First-principles data

r2SCAN+rVV10 gives C13H13N3O6 [P-1, #2] an enthalpy of formation of -0.2 eV atom⁻¹. r2SCAN predicts that TiV2P [Cmcm, #63] has a plasma energy ħω_p of 3.48 eV, an RMS Fermi velocity of 3.53 ×10⁵ m/s, a ρ·λ of 14.9 ×10⁻¹⁶ Ω m², a smallest intraband plasma frequency of 3.24 eV, a largest principal value of ωp of 3.86 eV and a ρλ along the most favorable axis of 13.4 ×10⁻¹⁶ Ω m². r2SCAN predicts that La2Zn2Si [C2/m] has a color coordinate L* of 77, a CIE a* of -2, a b* (CIELAB color) of 4 and a CIELAB chroma of 4. r2SCAN gives HfCo2Ga3 [P6/mmm, #191] a color coordinate L* of 73, a CIE a* of 5, a b* (CIELAB color) of 4 and a CIELAB chroma of 7. r2SCAN+rVV10 predicts that C22H18Cl2N2Pd [P-1] has an atomic volume of 11 Å³/atom. As measured, it has a volume of 11.11 Å³/atom (200 K, diffraction). r2SCAN+rVV10 predicts that BiAtCl4 [C2/c, #15] has a NN At–Cl separation of 2.64 Å and a NN Bi–Cl separation of 2.72 Å. r2SCAN+rVV10 predicts that PdS2O6F2 [P-3, #147] has an enthalpy of formation of -1.4 eV atom⁻¹. r2SCAN+rVV10 predicts that Cs2RbAgCl4 [Cmcm, #63] has an enthalpy of formation of -1.8 eV atom⁻¹.